DFT-r2SCAN run on Li2NiH2 (I4/mmm) (remark: the magnetic order is undecided) finished: largest atomic moment = 0.25 μB, magnetisation = 0.03 T, size of the spin polarisation at Fermi level = 8 %, lead of parallel spins over the best other order = 1 meV per magnetic atom
r2SCAN+rVV10 run on HfZrBr4Cl2 (C2/m) finished: largest atomic moment = 0.05 μB, magnetisation = 0.00 T, size of the spin polarisation at Fermi level = 4 %, lead of parallel spins over the best other order = 0.0 meV per magnetic atom
DFT-r2SCAN run on B20 MnSi finished: largest atomic moment = 2.19 μB, magnetisation = 1.00 T, size of the spin polarisation at Fermi level = 67 %, lead of parallel spins over the best other order = 59 meV per magnetic atom [expt.: ordered moment = 0.4 μB (B20, for Mn, approximate, helical ordered state), saturation magnetisation = 0.205 T (B20, bulk)]
DFT-r2SCAN run on ScZrCoPt (F-43m) finished: largest atomic moment = 1.68 μB, magnetisation = 0.00 T, size of the spin polarisation at Fermi level = 0.0 %, lead of parallel spins over the best other order = -22 meV per magnetic atom
DFT-r2SCAN run on filled skutterudite CaFe4Sb12 finished: largest atomic moment = 1.45 μB, magnetisation = 0.00 T, size of the spin polarisation at Fermi level = 0.0 %, lead of parallel spins over the best other order = -46 meV per magnetic atom
DFT-r2SCAN run on YFe2SiC (Cmcm) finished: largest atomic moment = 1.85 μB, magnetisation = 0.00 T, size of the spin polarisation at Fermi level = 0.0 %, lead of parallel spins over the best other order = -119 meV per magnetic atom
DFT-r2SCAN run on V2OsSi (F-43m) finished: largest atomic moment = 1.77 μB, magnetisation = 0.43 T, size of the spin polarisation at Fermi level = 71 %, lead of parallel spins over the best other order = 21 meV per magnetic atom
HSE06+D3 run on TiOBr (Pmmn) finished: largest atomic moment = 0.67 μB, magnetisation = 0.00 T, lead of parallel spins over the best other order = -13 meV per magnetic atom
r2SCAN+rVV10 run on YbTe2 (P4/nmm) (remark: the magnetic order is undecided) finished: largest atomic moment = 0.37 μB, magnetisation = 0.00 T, size of the spin polarisation at Fermi level = 0.0 %, lead of parallel spins over the best other order = -2 meV per magnetic atom
DFT-PBE run on Fe3Pd (Fm-3m) finished: largest atomic moment = 2.92 μB, magnetisation = 1.96 T, size of the spin polarisation at Fermi level = 68 %, lead of parallel spins over the best other order = 130 meV per magnetic atom
DFT-r2SCAN run on T′-Sm2CuO4 (remark: 4f moments left out) finished: largest atomic moment = 0.48 μB, magnetisation = 0.00 T, lead of parallel spins over the best other order = -47 meV per magnetic atom [expt.: ordered moment = 0.37 μB (layered cuprate, for Sm)]
DFT-r2SCAN run on Ti3In4 (P4/mbm) (remark: the magnetic order is undecided) finished: largest atomic moment = 0.95 μB, magnetisation = 0.00 T, size of the spin polarisation at Fermi level = 0.0 %
DFT-r2SCAN run on TiCuSb (P63/mmc) finished: largest atomic moment = 0.82 μB, magnetisation = 0.23 T, size of the spin polarisation at Fermi level = 42 %, lead of parallel spins over the best other order = 33 meV per magnetic atom
DFT-r2SCAN run on HfWSi (F-43m) (remark: the magnetic order is undecided) finished: largest atomic moment = 0.18 μB, magnetisation = 0.09 T, size of the spin polarisation at Fermi level = 5 %, lead of parallel spins over the best other order = 3 meV per magnetic atom
DFT-r2SCAN run on NaCaGdF6 (P3) (remark: the magnetic order is undecided) finished: largest atomic moment = 6.88 μB, magnetisation = 0.00 T, lead of parallel spins over the best other order = 0.0 meV per magnetic atom
DFT-r2SCAN run on Rb2GaCrI6 (P-1) finished: largest atomic moment = 3.24 μB, magnetisation = 0.00 T, lead of parallel spins over the best other order = -27 meV per magnetic atom
r2SCAN+rVV10 run on Zr2Co (I4/mcm) finished: largest atomic moment = 0.82 μB, magnetisation = 0.00 T, size of the spin polarisation at Fermi level = 0.0 %, lead of parallel spins over the best other order = -16 meV per magnetic atom
DFT-r2SCAN run on ZrNb2 (Fd-3m) (remark: the magnetic order is undecided) finished: largest atomic moment = 0.15 μB, magnetisation = 0.08 T, size of the spin polarisation at Fermi level = 17 %, lead of parallel spins over the best other order = 2 meV per magnetic atom
DFT-r2SCAN run on YRh3Zn2 (Cmmm) (remark: the magnetic order is undecided) finished: largest atomic moment = 0.28 μB, magnetisation = 0.09 T, size of the spin polarisation at Fermi level = 33 %, lead of parallel spins over the best other order = 2 meV per magnetic atom
DFT-PBEsol run on VSe2 (P-3m1) (remark: the magnetic order is undecided) finished: largest atomic moment = 0.31 μB, magnetisation = 0.00 T, size of the spin polarisation at Fermi level = 0.0 %, lead of parallel spins over the best other order = -2 meV per magnetic atom
DFT-r2SCAN run on La5Y (P6_3/mmc) finished: largest atomic moment = 0.50 μB, size of the spin polarisation at Fermi level = 0.0 %
r2SCAN+U run on Li2MoO3 (C2/m) finished: largest atomic moment = 1.01 μB, magnetisation = 0.00 T, lead of parallel spins over the best other order = -100 meV per magnetic atom
DFT-r2SCAN run on NiCrO4 (Cmmm) (remark: the magnetic order is undecided) finished: largest atomic moment = 1.45 μB, magnetisation = 0.43 T, size of the spin polarisation at Fermi level = 98 %, lead of parallel spins over the best other order = 4 meV per magnetic atom
DFT-r2SCAN run on C15 CaNi2 (remark: the magnetic order is undecided) finished: largest atomic moment = 0.25 μB, magnetisation = 0.10 T, size of the spin polarisation at Fermi level = 16 %, lead of parallel spins over the best other order = 3 meV per magnetic atom
DFT-r2SCAN run on Ba2Mg (I4/mcm) finished: largest atomic moment = 0.19 μB, magnetisation = 0.03 T, size of the spin polarisation at Fermi level = 13 %, lead of parallel spins over the best other order = 35.5 meV per magnetic atom
DFT-r2SCAN run on ZnNi4O5 (I4/m) finished: largest atomic moment = 1.58 μB, magnetisation = 0.00 T, lead of parallel spins over the best other order = -140 meV per magnetic atom
DFT-r2SCAN run on Mg2V3CN4 (R-3m) (remark: the magnetic order is undecided) finished: largest atomic moment = 0.84 μB, magnetisation = 0.14 T, size of the spin polarisation at Fermi level = 41 %, lead of parallel spins over the best other order = 1 meV per magnetic atom
DFT-r2SCAN run on NbPt (Pmma) finished: largest atomic moment = 0.39 μB, magnetisation = 0.00 T, size of the spin polarisation at Fermi level = 0.0 %, lead of parallel spins over the best other order = -5 meV per magnetic atom
DFT-r2SCAN run on LaCoBeSi2 (I-4m2) finished: largest atomic moment = 1.17 μB, magnetisation = 0.00 T, size of the spin polarisation at Fermi level = 0.0 %, lead of parallel spins over the best other order = -42.9 meV per magnetic atom
DFT-PBE run on TiCrRh2 (Fm-3m) finished: largest atomic moment = 2.94 μB, magnetisation = 0.80 T, size of the spin polarisation at Fermi level = 68 %, lead of parallel spins over the best other order = 1 meV per magnetic atom
DFT-r2SCAN run on antiperovskite Mn3CuN (remark: the magnetic order is undecided) finished: largest atomic moment = 3.18 μB, magnetisation = 2.04 T, size of the spin polarisation at Fermi level = 6 %, lead of parallel spins over the best other order = 2 meV per magnetic atom [expt.: Mn3CuN (tetragonal, P4/mmm): ordered moment = 1.12 μB (for Mn, Mn III site, approximate)]
DFT-r2SCAN run on Sc4N3H (R-3m) (remark: the magnetic order is undecided) finished: largest atomic moment = 0.20 μB, magnetisation = 0.00 T, size of the spin polarisation at Fermi level = 0.0 %, lead of parallel spins over the best other order = -2.8 meV per magnetic atom